1. orthorhombic Au3 S2 Ta1 Te2 (Cmm2, #35), biaxially strained by -1.6% in the (010) plane: r2SCAN hole eff. mass (directional harmonic avg.) 0.337 m0, strain energy 3.447 meV per atom, average in-plane stress (σ_xx + σ_yy)/2 (tensile > 0) -1.261 GPa
2. tetragonal O4 Pa1 Y1 (I41/amd, #141), biaxially strained by +3% in the (001) plane: MACE-MPA-0+D3(BJ) (machine-learned potential) strain energy 29.91 meV per atom, average in-plane stress (σ_xx + σ_yy)/2 (tensile > 0) 11.90 GPa
3. LiAgCuTe2 (C2/m): LDA DOS within ~0.2 eV of E_F 0.355 states/eV per atom
4. monoclinic Al1 N6 Sc2 Y3 (Cm, #8), ε_biax = +1.6% in the (100) plane, all other strains zero: PBE calculated minimum direct band gap 0.581 eV
5. h-boron nitride (P63/mmc, #194), uniaxially strained by -1% along [1-100]: LDA volume per atom 8.6 Å³ per atom [observed: unstrained BN (P63/mmc): volume 9.04 Å³/atom (diffraction)]
6. S3 Sb1 Sc1, atomically thin sheet: PBE hole eff. mass (directional harmonic avg.) 0.477 m0
7. tetragonal Ca2 O6 Ru1 Ti1 (P4/mmm, #123), at the lattice parameters of Sr2TiRuO6: rVV10 magnetic moment 0.07 μB/atom
8. RbAgF3 (Pm-3m), -0.5% uniaxial strain along [111]: SevenNet-0 (machine-learned potential) (remark: without LO-TO splitting) maximum zone-center phonon frequency (no LO-TO splitting) 330 cm-1 [observed: unstrained RbAgF3 (tetragonal distorted perovskite, I4/mcm): highest zone-centre phonon 477 cm⁻¹ (powder, 300 K, Raman)]
9. tetragonal Cs1 I6 Pb2 Rb1 (P4/mmm, #123): RPBE (remark: doubtful: it includes the strain energy of another functional's geometry) heat of formation -1.01 eV atom⁻¹
10. Fe2CoNi (P4/mmm), +1% uniaxial strain along [001]: PET-OMat-S (machine-learned potential) volume per atom 11.5 Å³ per atom
11. tetragonal Fe1 Mn1 Pd6 (P4/mmm, #123), at the lattice parameters of MnFeNi6: RPBE magnetic moment 1.04 μB/atom
12. orthorhombic B1 Co1 Ni1 (Ima2, #46): MACE-MPA-0 (machine-learned potential) (remark: without LO-TO splitting) maximum zone-center phonon frequency (no LO-TO splitting) 487 cm-1
13. zinc-blende ZnSe (F-43m), -1.5% biaxial strain in the (001) plane: MACE-MPA-0 (machine-learned potential) volume per atom 23.5 Å³ per atom [observed: unstrained ZnSe (F-43m): volume 22.55 Å³/atom (diffraction)]
14. hexagonal Ga1 Nb1 P1 (P-62m, #189): SCAN DOS within ~0.2 eV of E_F 0.458 states/eV per atom
15. trigonal Ga1 N3 Sc2 (P-3m1, #164): HSEsol calculated minimum direct band gap 3.163 eV
16. Ga2AlSb3 (C2221): PET-OMAD-S+D3(BJ) (machine-learned potential) volume per atom 27.7 Å³ per atom
17. monoclinic Ge4 Ni3 Pd1 (Pm, #6), under an applied pressure of 6 GPa: PBEsol DOS within ~0.2 eV of E_F 0.321 states/eV per atom
18. rhombohedral Co2 Li1 O8 Rh3 (R3m, #160): PBE+U maximum spin magnetic moment on a single atom 2.640 μ_B
19. Lu2ScAlO6 (I4/m): TPSS (remark: doubtful: it includes the strain energy of another functional's geometry) heat of formation -3.37 eV atom⁻¹
20. monoclinic Mn3 O8 V1 (C2/m, #12): PBE (remark: doubtful) DOS within ~0.4 eV of E_F 0.247 states/eV per atom, spin polarisation near the Fermi level 21.17 %, maximum spin magnetic moment on a single atom 2.672 μ_B
21. orthorhombic Co1 Ni1 Pt2 (Pmmm, #47), biaxially strained by -1.5% in the (001) plane: PBEsol magnetic moment 0.83 μB/atom
22. TiAl3-type TaGa3, under an applied pressure of 6 GPa: PBE (remark: doubtful) direction-averaged ω_p 2.465 eV, in-plane Drude plasma frequency 2.441 eV, c-axis Drude plasma frequency 2.511 eV, basal-plane ρλ 46.36 10⁻¹⁶ Ω m²
23. Hf3 Se8 Ti1, atomically thin sheet, uniaxial strain ε_yy = +0.5%, y in-plane and ⊥ shortest lattice vector: rev-vdW-DF2 E_vac − E_VBM 5.58 eV
24. tetragonal H4 Mn1 Ni1 (P4/mmm, #123): vdW-DF2 (remark: doubtful: a reported test of magnetic order or of stability may not show what is said of it) magnetic moment 0.48 μB/atom